First-principles data

According to SevenNet-0 (machine-learned potential), cubic ordered Ba₀.₅Sr₀.₅ZrO₃ (space group Fm3̄m, cubic) has an enthalpy of formation of -3.24 eV atom⁻¹.
According to DFT-PBE, a 2D sheet of Br2 Mn1 (lattice fixed to that of FeBr₂) has a conduction band minimum below the vacuum level of 4.49 eV.
According to DFT-PBEsol, alpha-quartz SiO₂ ((0001) plane strained biaxially by -2%) has a cell length a of 4.859 Å, a unit-cell parameter c of 5.473 Å, a ρ of 2.674 g cm⁻³, an average nearest-neighbour interatomic distance of 1.620 Å, a smallest first-neighbour distance of silicon of 1.620 Å and a distance from silicon to the furthest atom in its first coordination sphere of 1.625 Å. In the lab, unstrained SiO2 (alpha-quartz, P3121) shows a = 4.913, c = 5.405 Å (powder XRD). In the lab, unstrained SiO2 (α-quartz (low quartz), P3121) shows a density of 2.65 g/cm³.
At the PET-OMat-S (machine-learned potential) level, hexagonal Ce1 Cu2 La1 Sn2 (space group P6̄m2, hexagonal) shows a V/N of 24.2 Å3/atom.
According to DFT-PBEsol, cubic O7 Sc2 Ti2 (space group Fd3̄m, cubic) (lattice fixed to that of Yb₂Ti₂O₇) has a lowest optical-branch frequency at the BZ center (negative for an imaginary mode) of -179.9 cm-1, a direction-averaged optical dielectric constant of 6.670, a directionally averaged long-wavelength refractive index of 2.583 and an extraordinary minus ordinary refractive index of 0.000.
According to DFT (LDA), trigonal ordered VSSe₀.₅Te₀.₅ (space group P3m1, trigonal) has an electronic DOS in a window of about ±0.2 eV centered on the Fermi energy of 0.838 states/eV per atom, a degree of spin polarisation around E_F of -0.20 % and a max. atomic spin moment m_s of 0.396 μB.
At the DFT-PBE level, cubic Pd1 Se1 (space group Fm3̄m, cubic) shows an electronic DOS in a window of about ±0.2 eV centered on the Fermi energy of 0.603 states/eV per atom, an average electron speed at the Fermi level of 9.106 10⁵ m/s and a relative energy E_rel (reference: P42/m structure) of 126.2 meV atom⁻¹.
At the DFT (LDA) level, a sheet of Pb2SSe (+4% uniaxial strain along a shortest lattice vector, other dimensions held) (remark: doubtful) shows a conduction band minimum below the vacuum level of 3.73 eV.
According to RPBE, β-FeB ((001) plane strained biaxially by +2%) has a magnetic moment per atom of 0.61 μ_B/atom. Measurements on unstrained FeB (Pnma) find a saturation moment per atom of 0.56 μB (extrapolated to 0 K).
At the DFT (LDA) level, KNa3Ga6 (space group I4mm) (+3% biaxial strain in the (001) plane, other dimensions held) (remark: doubtful: the k-mesh, or the interpolation on it, may be too coarse) shows an electronic DOS in a window of about ±0.2 eV centered on the Fermi energy of 0.080 states/eV per atom.
According to PET-OMat-S (machine-learned potential), ZrTiAs2 (space group P3m1) (P3m1 order with 32% unlike pairs) has a V/N of 19.0 Å3/atom.
According to LAK, WCrCN (space group I-4m2) (remark: doubtful: it includes the strain energy of another functional's geometry) has an enthalpy of formation of -0.02 eV atom⁻¹.
According to HSE06@PBE, rhombohedral Se3 Y2 (space group R3̄m, rhombohedral) has a calculated minimum direct energy gap of 3.045 eV.
At the DFT-PBE level, zinc-blende GaN (space group F4̄3m, cubic) (remark: without LO-TO splitting) shows a highest optical phonon frequency at Γ of 513 cm-1. Experiment gives it a highest zone-centre phonon of 552 cm⁻¹.
According to DFT-r2SCAN, ThCr2Si2-type LaPd₂As₂ ((001) plane strained biaxially by +3%) has a cell length a of 4.459 Å, a unit-cell parameter c of 10.09 Å, a ρ of 8.303 g cm⁻³, an average nearest-neighbour interatomic distance of 2.701 Å, a smallest first-neighbour distance of arsenic of 2.503 Å and a distance from arsenic to the furthest atom in its first coordination sphere of 2.566 Å.
At the DFT-r2SCAN level, trigonal ordered CuIn₀.₅Al₀.₅O₂ (space group P3̄m1, trigonal) shows a calculated minimum direct energy gap of 1.827 eV.
According to DFT (LDA), BaAl4 (space group I4/mmm) has an electronic DOS in a window of about ±0.2 eV centered on the Fermi energy of 0.266 states/eV per atom.
At the DFT-PBE level, 3C-SiC shows a ν_VRH of 0.154, an empirically estimated Vickers hardness of 28.95 GPa, a longitudinal wave velocity of the polycrystalline aggregate of 12.14 km s⁻¹, an isotropic aggregate V_S of 7.759 km s⁻¹ and a Debye temperature derived from elastic moduli of 1161 K. Measurements on it find a Poisson's ratio of 0.19 (β), a microindentation hardness of 25.5 GPa (β), a longitudinal speed of sound of 11.2 km/s (cubic) and a Debye temperature of 1200 K (3C, quoted as acoustic-phonon Debye temperature, approximate). Measurements on SiC (phase not stated) find a transverse speed of sound of 7.2 km/s (ceramic, armour-grade tile, density 3.155 g/cm3, ultrasonic).
According to DFT-r2SCAN, cubic Ge1 Ru1 (space group F4̄3m, cubic) has an enthalpy of formation of 0.46 eV atom⁻¹.
According to DFT (LDA), hexagonal Ag1 Co1 (space group P6̄m2, hexagonal) has a magnetic moment per atom of 0.80 μ_B/atom.
According to PBE+D3(BJ), wurtzite CdS has a calculated electronic band gap of 1.19 eV. As measured, CdS (P63mc) has a band gap of 2.58 eV (at 1.3 K).
According to DFT (LDA), HfMoS4 (space group Cm) has an enthalpy of formation of -1.19 eV atom⁻¹.
According to DFT-PBEsol, monoclinic ordered GeS₀.₃₇₅Se₀.₂₅Te₀.₃₇₅ (space group C2/m, monoclinic) (pressurized to 6 GPa) has a V/N of 20.4 Å3/atom.
At the DFT-PBEsol level, rhombohedral Ga2 In1 O6 Sc1 (space group R3, rhombohedral) shows a calculated minimum direct energy gap of 2.881 eV.
At the DFT-PBE level, 4H-Si (remark: without LO-TO splitting) shows a highest optical phonon frequency at Γ of 501 cm-1. When Si (Fd-3m) is measured, the highest zone-centre phonon is 520 cm⁻¹ (Raman scattering).
According to PET-MAD-S 1.6 (machine-learned potential), a sheet of SnZrS2Te2 (+0.75% biaxial strain in its plane) has a strain energy per atom of 1.040 meV atom⁻¹ and an average in-plane stress σ_2D (+ tensile, − compressive) of 0.505 N/m.
According to DFT-PBEsol, a sheet of GeSnS2Se2 (-1.2% uniaxial strain along a shortest lattice vector) has an E_vac − E_VBM of 5.77 eV.
At the SevenNet-l3i5 (machine-learned potential) level, cubic Cu2 Lu1 Y1 (space group Fm3̄m, cubic) shows an incompressibility of 73 GPa.
At the HSE06@PBE level, W3MoS4Se4 (space group Cm) shows a calculated electronic band gap of 1.22 eV.
According to DFT-r2SCAN, a 2D sheet of I2 La1 Te2 has a conduction band minimum below the vacuum level of 4.61 eV.
According to PBE+U, orthorhombic Eu1 Sc2 Se4 (space group Pnma, orthorhombic) has a cell length a of 12.25 Å, a length of lattice vector b of 3.965 Å and a unit-cell parameter c of 14.36 Å.
At the DFT-PBEsol level, monoclinic Co1 Cu1 Fe2 (space group P2/m, monoclinic) ((001) plane strained biaxially by +2.4%) shows a magnetic moment per atom of 1.71 μ_B/atom.